DFT results

compound & symmetry & case & theory & remark & result & experiment \\
\hline
Mn$_2$PbAl & P4/mmm & - & optB86b-vdW & doubtful: the cells may differ in a second way, such as a distortion that only some of them made, so their differences needn't come from the stated change & largest atomic spin magnetic moment 2.940 μ_B & - \\
cadmium chromium selenide & Fd$\bar{3}$m & using the CdCr$_2$S$_4$ cell parameters & HSE03 & - & largest atomic spin magnetic moment 3.028 μ_B & - \\
La2FeHgO6 & R-3 & on the lattice of La2FeZnO6 & HSE & doubtful: the run may have ended in a false, metastable or unconverged electronic or spin state & largest atomic spin magnetic moment 1.963 μ_B & - \\
CaMnO$_2$ & Pmmn & under an applied pressure of 2 GPa & PBEsol+SOC & - & largest atomic spin magnetic moment 4.425 μ_B; largest single-atom μ$_{orb}$ (magnitude) 0.001 μ_B & - \\
Cr$_3$Te$_2$Se$_2$ & C2/m & FM & HSEsol & - & largest atomic spin magnetic moment 3.629 μ_B & - \\
PbMnWO$_6$ & P312 & using the BaMnWO$_6$ cell parameters & HSE & - & largest atomic spin magnetic moment 2.986 μ_B & - \\
nickel orthosilicate & Fd$\bar{3}$m & ε$_{biax}$ = +3% in the (001) plane & HSE & - & largest atomic spin magnetic moment 1.722 μ_B & unstrained Ni2SiO4 (Pnma): ordered moment = 2.08 μB (for Ni, 2 K, neutron powder diffraction) \\
VSn$_2$S$_4$Se$_2$ & P$\bar{3}$m1 & - & HSE06+D3(BJ) & - & largest atomic spin magnetic moment 1.213 μ_B & - \\
Rb$_2$LiCrI$_6$ & P$\bar{3}$m1 & ε$_{biax}$ = -0.75% in the (0001) plane & GGA-PBEsol & - & largest atomic spin magnetic moment 2.967 μ_B; magnetocrystalline anisotropy energy (MAE, easy axis positive) 0.009 meV atom⁻¹; volumetric magnetocrystalline anisotropy K$_{mc}$ (positive for easy axis, negative for easy plane) 0.038 MJ/m³; orbital contribution to the magnetic moment of the most magnetic element 0.081 μ_B; strain energy E$_s$ 0.483 meV atom⁻¹; mean in-plane stress (negative in compression) -0.261 GPa & - \\
CsVCl3 & P63/mmc & - & N12 & doubtful: the run may have ended in a false, metastable or unconverged electronic or spin state & largest atomic spin magnetic moment 1.948 μ_B & ordered moment = 1.97 μB (CsNiCl3 type, for V) \\
ferric arsenate & I4$_1$/a & under an applied pressure of 6 GPa & GGA-PBEsol & - & largest atomic spin magnetic moment 3.930 μ_B & FeAsO4 (P21/c) at ambient pressure: ordered moment = 4.01 μB (for Fe, 4.2 K, time-of-flight neutron powder diffraction) \\
Cs$_3$RbRhO$_4$ & Cm & [010], [100] shear strain component = +5.4% & PBEsol+SOC & - & largest atomic spin magnetic moment 1.518 μ_B; largest single-atom μ$_{orb}$ (magnitude) 0.091 μ_B & - \\
iron & Fm$\bar{3}$m & [111] axis strained uniaxially by +0.5% & LDA & doubtful & largest atomic spin magnetic moment 0.272 μ_B & unstrained Fe (γ, Fm-3m): ordered moment = 0.7 μB (for Fe, neutron diffraction) \\
Na$_2$MnTeO$_6$ & R3 & FM & M08-HX & - & largest atomic spin magnetic moment 3.002 μ_B & - \\
plutonium disilicide & Cmmm & - & LDA & - & largest atomic spin magnetic moment 4.682 μ_B & - \\
FeNbO$_3$ & R$\bar{3}$ & - & HSE & - & largest atomic spin magnetic moment 3.653 μ_B & - \\
RbCeS$_2$ & R$\bar{3}$m & [11$\bar{2}$0], [0001] shear strain component = +2.25% & r2SCAN+SOC & - & largest atomic spin magnetic moment 0.975 μ_B; largest single-atom μ$_{orb}$ (magnitude) 0.191 μ_B & - \\
Fe$_3$As$_2$O$_8$ & P$\bar{1}$ & +2% biaxial (001) strain at constant perpendicular cell length & HISS & - & largest atomic spin magnetic moment 3.566 μ_B & - \\
MnGe$_4$Te$_5$ & I4 & - & N12 & not the ground state & largest atomic spin magnetic moment 3.992 μ_B & - \\
Na3MoO4 & I-42m & on the lattice of Na3CrO4 & LAK & - & largest atomic spin magnetic moment 0.728 μ_B & - \\
Mn$_2$InAl & P4/mmm & - & HSE & doubtful: the cells may differ in a second way, such as a distortion that only some of them made, so their differences needn't come from the stated change & largest atomic spin magnetic moment 3.691 μ_B & - \\
KCeRu$_2$O$_6$ & P4/mmm & - & LAK & doubtful & largest atomic spin magnetic moment 1.192 μ_B & - \\
Ag2Cr2SnS6 & C2/m & C2/m order with 67% unlike pairs & r²SCAN & - & largest atomic spin magnetic moment 3.018 μ_B & - \\
Mo$_2$Br$_7$Cl & Cm & - & PBE0-1/3 & - & largest atomic spin magnetic moment 0.793 μ_B & - \\